1. lithium (Li) [No. 63]: WC density of states within about 0.4 eV of the Fermi energy 0.465 states/eV per atom, isotropically averaged Drude plasma energy 6.556 eV, ρ × λ (directional average) 9.622 10⁻¹⁶ Ω m² [observed: Li (Im-3m): plasma energy = 6.4 eV (Drude fit to optical data)]
2. SnGeSi6O16 [No. 5]: SCAN (remark: doubtful: it includes the strain energy of another functional's geometry) formation energy -2.70 eV per atom